Simulation summary

We ran r²SCAN (on a learned potential's structures, which DFT didn't relax again where its forces were small, with any size correction from that potential's own relaxations) on magnesium orthotellurate in No. 146 (ion: Cu, by: interstitial, directions: 1) and found that its interstitial Cu migration barrier along the lowest-energy path is 0.987 eV.

When CoNi3Ge4 in No. 11 is calculated with RPBE (remark: on (012)), the RPBE electric double-layer capacitance is 16.4 μF/cm² and the RPBE potential of zero charge U_PZC is -0.20 V.

When a (001) slab of Y3Cu5 in No. 63 is calculated with r2SCAN, the surface energy γ is 1.2 J/m^2.

We ran r²SCAN+rVV10 on Hf2Bi in C2/m and found that its ρ_calc is 13.52 g/cm³, its energy above the convex hull of competing phases is -28 meV per atom, its cohesion energy is 5.55 eV per atom and its total DOS at the Fermi energy is 0.39 per eV per atom.

When Ti8Al4CN3 in No. 164 is calculated with r2SCAN, the ρ_calc is 4.27 g/cm³, the energy above the convex hull of competing phases is 3 meV per atom, the cohesion energy is 5.77 eV per atom and the total DOS at the Fermi energy is 0.45 per eV per atom.

We ran HSE06 on gallium antimonate in No. 65 and found that its calculated band gap is 3.0 eV.

When ABBF in No. 146 is calculated with G₀W₀@r²SCAN, the calculated G₀W₀ gap is 10.04 eV. Measurements on NH4Be2(BO3)F2 (R32) find an optical gap of 8.12 eV (UV absorption edge).

When CuSi2P3 in Cc is calculated with r2SCAN, the G is 66 GPa and the E is 164 GPa.

When Mg4Hg11MoSe16 in No. 42 is calculated with r²SCAN+rVV10, the largest local moment is 2.41 μB, the magnetization is 0.00 T, the abs((N_↑ − N_↓)/(N_↑ + N_↓)) at EF is 0.00 % and the min(E_non-FM) − EFM is -6 meV per magnetic atom.

We ran r2SCAN on Zr2MnFe3 in No. 166 and found that its net magnetic moment μ is 1.2 μ_B/atom.

When the (120) surface of ZrTi2S in P42/n is calculated with r2SCAN, the electron work function is 3.2 eV.

We ran HSE06 on La3CuGeS7 in No. 173 and found that its calculated direct band gap is 2.93 eV, its ρ_calc is 4.73 g/cm³ and its energy above the convex hull of competing phases is -55 meV per atom. As measured, it has a band gap of 2.57 eV.

When the (20-21) surface of LuAgGe in P-62m is calculated with r2SCAN, the surface energy γ is 1.3 J/m^2.

When CdZn4Te4Se in No. 44 is calculated with HSE06, the V/N is 29 Å^3/atom.

When FeAs3O6 in Cmc21 is calculated with r²SCAN+U, the bulk modulus is 18 GPa.

We ran r2SCAN on Pd5Se8 in No. 216 and found that its V/N is 22 Å^3/atom.

When a (100) slab of GeSiS4 in No. 23 is calculated with r2SCAN, the surface energy γ is 0.0 J/m^2.

When Ba16Zr7MoO32 in No. 123 is calculated with r²SCAN0, the formation enthalpy is -3.3 eV per atom.

When BeGa2S4 in I-4 is calculated with r2SCAN, the hydrogenic donor ionization energy ED is 82.7 meV, the effective Bohr radius of a hydrogenic donor is 10.3 Å and the total (electronic + ionic) dielectric constant ε0 for screening of a point charge is 8.4.

We ran r2SCAN on a (001) slab of YAgTeS in No. 4 and found that its r2SCAN energy change on adsorption of H2 without dissociation is -0.18 eV.

We ran r²SCAN, against HSE06's band edges on the Fe_Ga defect in calcium gallate in No. 14 and found that its defect acceptor level above the valence band edge is 4.41 eV and its energy separation between the deepest defect level and the nearest band edge is 1.63 eV.

We ran r²SCAN+U+rVV10 on a (331) slab of TiV2O4 in No. 227 and found that its surface energy γ is 2.0 J/m^2.

We ran r2SCAN on a (02-21) slab of Sc3Ni2 in No. 148 (spin polarization neglected) and found that its surface energy γ is 1.4 J/m^2.

We ran HSE06 on Cd2ZnO3 in No. 44 and found that its calculated direct band gap is 1.26 eV and its calculated band gap with SOC is 1.25 eV.